In the lab, CdTe (wurtzite, P63mc) shows a band gap of 1.53 eV (nanostructure, micro-photoluminescence). According to DFT (PBEsol), Si substituting for Cd in wurtzite CdTe (P63mc) (1 in 18) has a theoretical widest band gap in the vicinity of the Fermi level of 0.309 eV and a theoretical highest occupied to lowest unoccupied eigenvalue gap of 0.309 eV.

At the hybrid DFT (HSE06) level, the neutral magnesium vacancy (VMg) in Ge1 In2 Mg1 O6 (R3, no. 146) (simulation box of 40 atoms) shows a theoretical widest band gap in the vicinity of the Fermi level of 2.577 eV, a theoretical highest occupied to lowest unoccupied eigenvalue gap of 0.145 eV, a net spin magnetic moment per cell of 2 μ_B and a highest spin moment of any atom of 0.386 μ_B.

At the N12-SX level, cubic perovskite strontium metasilicate shows a theoretical widest band gap in the vicinity of the Fermi level of 5.287 eV and a theoretical highest occupied to lowest unoccupied eigenvalue gap of 5.287 eV.

At the DD-PBE0+SOC level, a neutral lead self-interstitial (Pb_i) in Cd5 Pb1 S2 Se4 (Cm, no. 8) (simulation box of 36 atoms) shows a theoretical widest band gap in the vicinity of the Fermi level of 1.086 eV and a theoretical highest occupied to lowest unoccupied eigenvalue gap of 1.086 eV.

When undoped Zn2SiO4 (willemite, R-3) is measured, the band gap is 5.4 eV. At the DFT (r2SCAN) level, a bromine substitutional on oxygen (BrO) in zinc silicate phase II (1/16 substitution) shows a theoretical widest band gap in the vicinity of the Fermi level of 2.938 eV and a theoretical highest occupied to lowest unoccupied eigenvalue gap of 0.000 eV.

Experiment gives LaF3 (P-3c1) a band gap of 11.2 eV (at an unstated temperature). According to hybrid DFT (HSE06), LaF3 (lanthanum fluoride) (P6_3/m, no. 176) has a theoretical widest band gap in the vicinity of the Fermi level of 9.750 eV and a theoretical highest occupied to lowest unoccupied eigenvalue gap of 9.750 eV.

At the DD-r2SCANH level, Mn1 O2 Rb1 (P-1, no. 2) (remark: not the ground state) shows a theoretical widest band gap in the vicinity of the Fermi level of 4.214 eV, a theoretical highest occupied to lowest unoccupied eigenvalue gap of 4.214 eV and a highest spin moment of any atom of 3.480 μ_B.

In the lab, undoped Cu2MnGeSe4 (Pmn21) shows a band gap of 1.48 eV. According to r2SCAN+rVV10, a neutral fluorine interstitial (F_i) in wurtzite-stannite Cu2MnGeSe4 (simulation box of 32 atoms) has a theoretical widest band gap in the vicinity of the Fermi level of 0.414 eV and a theoretical highest occupied to lowest unoccupied eigenvalue gap of 0.000 eV.

At the rVV10 level, the neutral lead vacancy (VPb) in I2 La2 Pb1 (R-3m, no. 166) (simulation box of 35 atoms) shows a theoretical widest band gap in the vicinity of the Fermi level of 0.244 eV and a theoretical highest occupied to lowest unoccupied eigenvalue gap of 0.000 eV.

When undoped ZnTiO3 (R-3) is measured, the band gap is 3.06 eV. At the hybrid DFT (HSE06) level, a hafnium substitutional on zinc (HfZn) in LiNbO3-type zinc metatitanate (R3c, no. 161) (1/8 substitution) shows a theoretical widest band gap in the vicinity of the Fermi level of 3.453 eV, a theoretical highest occupied to lowest unoccupied eigenvalue gap of 0.000 eV, a net spin magnetic moment per cell of 2 μ_B and a highest spin moment of any atom of 0.441 μ_B.

According to TASK, Cd4 S5 Te3 Zn4 (P3m1, no. 156) has a theoretical widest band gap in the vicinity of the Fermi level of 1.074 eV and a theoretical highest occupied to lowest unoccupied eigenvalue gap of 1.074 eV.

According to hybrid DFT (HSE06), As substituting for Te (site 2 of 3) in Zn3SeTe2 (Pmm2) (1 in 8) has a theoretical widest band gap in the vicinity of the Fermi level of 1.560 eV and a theoretical highest occupied to lowest unoccupied eigenvalue gap of 0.000 eV.